Calculated properties

compound & space group & system & method & remark & result & measured \\
\hline
Ca2MgBiAs & Cmc21 & - & GGA-PBEsol & - & hole effective mass (harmonic mean over directions) 0.214 m_e; arithmetic mean of the Voigt and Reuss shear moduli 26.77 GPa; aggregate Young's modulus Y (VRH) 65.90 GPa; Poisson's ratio ν_H in the Hill approximation 0.231; longitudinal sound velocity v_l (polycrystalline) 4.005 km s⁻¹ & - \\
ScAl4Sb5 (scandium aluminum antimonide) & #82 & - & PET-OMat-S (machine-learned potential) & - & average volume per atom 32 A^3/atom & - \\
KGaO2 (potassium gallium oxide) & #194 & - & GGA-PBEsol & - & ΔE_f -1.8 eV/atom & - \\
YScAg4 & C2/m & +1.5% biaxial strain in the (010) plane, other dimensions held & SevenNet-0 (machine-learned potential) & - & wavenumber of the lowest-lying optical phonon at the Brillouin zone centre (negative if imaginary) 63.88 cm-1 & - \\
BaPbWO6 & P312 & - & r²SCAN & - & average volume per atom 16 A^3/atom & - \\
Cs3AgBr2 (cesium silver bromide) & #139 & - & MACE-MPA-0 (machine-learned potential) & - & ΔE_f -1.2 eV/atom & - \\
AlB2Mn2 MAB phase & - & uniaxially strained by -1% along [100] & PET-OMat-S (machine-learned potential) & - & average volume per atom 9 A^3/atom & unstrained AlB2Mn2 (Cmmm): volume 9.35 Å³/atom (diffraction) \\
GeSbSe3 & #148 & - & LDA & - & arithmetic mean of the Voigt and Reuss shear moduli 18.36 GPa; aggregate Young's modulus Y (VRH) 46.83 GPa; C11 84.84 GPa; C12 30.34 GPa; C13 19.19 GPa; C33 36.82 GPa & - \\
Zn5NiO6 (zinc nickel oxide) & #12 & [100], [010] shear strain component = +3% & AM05 & - & highest spin moment of any atom 1.492 Bohr magnetons & - \\
Ti5Pd & Cmmm & +2% uniaxial strain along [100] & MEAM (force field) & - & average volume per atom 17 A^3/atom & - \\
hcp K & P63/mmc & - & LDA & - & average volume per atom 64 A^3/atom & K (Im-3m): volume 71.77 Å³/atom (66 K, diffraction) \\
BaOsO3 & Pm-3m & at 12 GPa & BEEF-vdW & without LO-TO splitting & highest phonon wavenumber at q = 0 (without LO–TO splitting) 620 cm-1 & - \\
TiSTe & P-3m1 & - & rVV10 & - & average volume per atom 23 A^3/atom & - \\
Ti2VSi2 & P4/mbm & - & MACE-MPA-0 (machine-learned potential) & - & average volume per atom 15 A^3/atom & - \\
Ga2S3 & Imm2 & +1% biaxial strain in the (001) plane & PET-MAD-S 1.6 (machine-learned potential) & - & average volume per atom 22 A^3/atom & unstrained Ga2S3 (Cc): volume 21.34 Å³/atom (294 K, diffraction) \\
Ag4SnSb (silver tin antimonide) & #123 & - & r²SCAN & doubtful & electronic density of states near the Fermi level (within about 0.2 eV) 0.334 states/eV per atom & - \\
YAu2Ge2 (yttrium gold germanide) & #139 & at the lattice parameters of YPd2Ge2 & r²SCAN & - & mean nearest-neighbour distance 2.575 Å; ⟨d_NN⟩ (Au site, 4-fold coordination) 2.530 Å & - \\
PtAl4Sn & P4/mmm & - & HSE & - & calculated bandgap 0.0 eV & - \\
Fe2CoGe & P4/mmm & -0.5% biaxial strain in the (100) plane & r²SCAN & - & average volume per atom 12 A^3/atom & - \\
W3MoSe8 & P-6m2 & +1.2% biaxial strain in the (0001) plane & PBE0 & - & calculated E_g^dir 2.311 eV & - \\
Ca6ZrS8 (calcium zirconium sulfide) & #225 & - & SCAN & - & calculated bandgap 2.5 eV & - \\
Ca2CuGa & Fm-3m & - & GGA-PBEsol & - & calculated bandgap 0.0 eV & - \\
MgCdCu4O6 & Pmm2 & - & LDA & - & electronic density of states near the Fermi level (within about 0.4 eV) 0.341 states/eV per atom & - \\
As2In5P3 & #44 & - & r²SCAN & - & hole effective mass (harmonic mean over directions) 0.114 m_e & - \\
Hf2Se3Te & Cm & - & r2SCAN+D3(BJ) & - & lattice parameter a 14.44 Å; b lattice parameter 3.808 Å; c-axis lattice parameter 6.588 Å; density 7.433 g/cm³; mean nearest-neighbour distance 2.699 Å; cell angle beta (conventional cell) 117.1 degrees & - \\
PtSe (platinum selenide) & #160 & +3% (0001) biaxial strain & r²SCAN & - & average volume per atom 20 A^3/atom & - \\
ZnSe (zinc selenide) & - & - & HSEsol & - & calculated E_g^dir 2.283 eV & band gap 2.8 eV (bulk) \\
MgYNi2Bi2 & P-3m1 & - & HSE & - & calculated bandgap 0.0 eV & - \\
LiNiH3 & Pm-3m & - & PET-OMat-S (machine-learned potential) & without LO-TO splitting & highest phonon wavenumber at q = 0 (without LO–TO splitting) 1729 cm-1 & - \\
In3Ga2P4As & Imm2 & -1% biaxial strain in the (001) plane & GGA-PBEsol & - & calculated E_g^dir 0.542 eV & - \\
ZrPb2S3Se3 & P3m1 & - & r2SCAN+SOC & - & calculated bandgap 0.0 eV & - \\
Mg2Zn3O5 (magnesium zinc oxide) & #119 & -2% (001) biaxial strain & rigid-ion Morse (force field) & - & strain energy E_s 2.405 meV/atom; average in-plane stress (tensile positive) -1.709 GPa & - \\